Computed values

Task: estimate the PBEsol result for NaSi (space group C2/c) (+2.4% biaxial strain in the (001) plane).
Answer: volume 23.7 Å³/atom
When unstrained NaSi (C2/c) is measured, the volume is 24.23 Å³/atom (293 K, diffraction).

Task: estimate the PBEsol result for CsSb2Se4 (space group P-1) (+3% biaxial strain in the (001) plane, other dimensions held).
Answer: calculated energy gap 0.89 eV

Q: What does MS2 give for an isolated sheet of HfS2?
A: The electron affinity χ is 5.13 eV.

Q: What does GFN1-xTB (tight binding) give for Al6As5Sb (space group #8)?
A: The volume is 22.2 Å³/atom.

Task: estimate the PBEsol result for PdAl (space group #62) (remark: doubtful: it relaxed to a cell whose proportions differ from the given one's by over 8%).
Answer: electronic density of states near the Fermi level (within about 0.2 eV) 0.304 states/eV per atom

Q: What does PBEsol give for B2 TiFe?
A: The volume is 12.5 Å³/atom.
Experimentally, it has a volume of 13.18 Å³/atom (diffraction).

Q: What does AM05 give for YNbCoAu (space group #38) (+1.5% uniaxial strain along [001])?
A: The electronic density of states near the Fermi level (within about 0.2 eV) is 0.550 states/eV per atom and the mean Fermi speed is 3.360 10⁵ m/s.

Q: What does PBE give for CaGa5 (space group #216)?
A: The volume is 20.6 Å³/atom.

Q: What does PBE give for Ba2Pd4PSi3 (space group P4mm)?
A: The calculated energy gap is 0.00 eV.

Q: What does PET-OMat-S (machine-learned potential) give for Ga2Cu (space group #123)?
A: The minimum optical phonon frequency ω_min at the Γ point (imaginary modes negative) is 17.30 cm-1.

Task: estimate the r2SCAN result for TiPtSi (space group #62).
Answer: volume 14.7 Å³/atom

Q: What does PET-OMAD-S (machine-learned potential) give for half-Heusler TiPtGe (space group #216) (+2.4% uniaxial strain along [001], other dimensions held)?
A: The minimum optical phonon frequency ω_min at the Γ point (imaginary modes negative) is 188.6 cm-1.

Task: estimate the PBE result for Sc2BiAlO6 (space group #146).
Answer: volume 11.9 Å³/atom

Task: estimate the optB88-vdW result for SnGe7 (space group Amm2) (-1% uniaxial strain along [100]).
Answer: electronic density of states near the Fermi level (within about 0.2 eV) 0.059 states/eV per atom, strain-induced change in total energy 0.641 meV atom⁻¹ and uniaxial tensile stress (negative in compression) -0.806 GPa

Task: estimate the PET-OMat-S (machine-learned potential) result for MgGeN2 (space group #160).
Answer: G_VRH 69.96 GPa, VRH-averaged elastic modulus E 176.9 GPa, stiffness matrix element C11 239.1 GPa, stiffness matrix element C12 84.04 GPa, stiffness matrix element C13 49.19 GPa and stiffness matrix element C33 283.9 GPa

Task: estimate the optB88-vdW result for AgAuS (space group #63) (remark: doubtful: it relaxed to a cell whose proportions differ from the given one's by over 8%).
Answer: harmonic mean of the directional hole effective masses 0.451 m_e, G_VRH 10.37 GPa, VRH-averaged elastic modulus E 29.28 GPa, ν (Hill average) 0.411 and polycrystalline longitudinal sound velocity 2.705 km s⁻¹

Task: estimate the r2SCAN result for Ag10Cu2Sn3Sb (space group #6).
Answer: electronic density of states near the Fermi level (within about 0.4 eV) 0.246 states/eV per atom

Q: What does SevenNet-0 (machine-learned potential) give for ordered W0.6Mo0.4C (space group #8) (+1.5% biaxial strain in the (100) plane)?
A: The volume is 10.7 Å³/atom.

Task: estimate the LAK result for TbH2 (space group Fm-3m) (-2.25% biaxial strain in the (111) plane) (remark: not the ground state).
Answer: mean Fermi speed 6.175 10⁵ m/s, spin polarization near the Fermi level -21.86 % and largest local magnetic moment (spin contribution) 5.860 Bohr magnetons
Measurements on unstrained TbH2 (Fm-3m) find an ordered moment of 7.9 μB (for Tb, 4 K, powder neutron diffraction).

Task: estimate the SCAN result for Zn7SeSTe5 (space group #8).
Answer: electron effective mass m* 0.11 m_e

Q: What does PBEsol give for rock-salt HgS?
A: The ρ is 9.451 g cm⁻³, the nearest-neighbor distance averaged over all atoms is 2.734 Å, the lattice constant a is 5.468 Å and the mean bond length between the Hg site and its 6 nearest neighbours is 2.734 Å.
Experimentally, HgS (phase not stated) has a density of 7.73 g/cm³.

Task: estimate the optB86b-vdW result for ordered GaTe0.25Se0.25S0.5 (space group #156).
Answer: harmonic mean of the directional hole effective masses 0.254 m_e

Task: estimate the LDA result for Fe3Co4Pt (space group #139).
Answer: E_form 0.03 eV per atom

Task: estimate the PET-OMAD-S+D3(BJ) (machine-learned potential) result for In3PAs2 (space group C2) (C2 order with 50% unlike pairs).
Answer: E_form -0.13 eV per atom

Q: What does r2SCAN give for Na2MgC2O6 (space group #148) (at 5 GPa) (remark: doubtful)?
A: The harmonic mean of the directional hole effective masses is 6.012 m_e.

Task: estimate the GW (G₀W₀@LDA) result for zinc-blende AlAs (space group #216) (-3% biaxial strain in the (001) plane).
Answer: calculated energy gap 1.70 eV
In experiments on unstrained AlAs (F-43m), the band gap is 2.16 eV (298 K).

Task: estimate the GW (G₀W₀@PBE) result for BiScSeTe2 (space group #160).
Answer: calculated direct gap Eg,dir 0.905 eV

Task: estimate the PBE result for ordered In0.2Ga0.6Al0.2Sb (space group #44) (remark: without LO-TO splitting).
Answer: highest phonon wavenumber at q = 0 (without LO–TO splitting) 310 cm-1

Q: What does PBE give for an isolated sheet of VSe2?
A: The net magnetic moment μ is 0.33 μB/atom.

Q: What does SevenNet-0 (machine-learned potential) give for Hf2Zr5N7 (space group #166) (-1.5% biaxial strain in the (0001) plane)?
A: The volume is 12.0 Å³/atom.

Q: What does GLLB-SC give for ordered Sn0.1Si0.4Ge0.5 (space group #82) (-1% uniaxial strain along [100])?
A: The harmonic mean of the directional hole effective masses is 0.161 m_e.

Q: What does SCAN give for TiSi4C5 (space group #156)?
A: The harmonic mean of the directional hole effective masses is 0.709 m_e.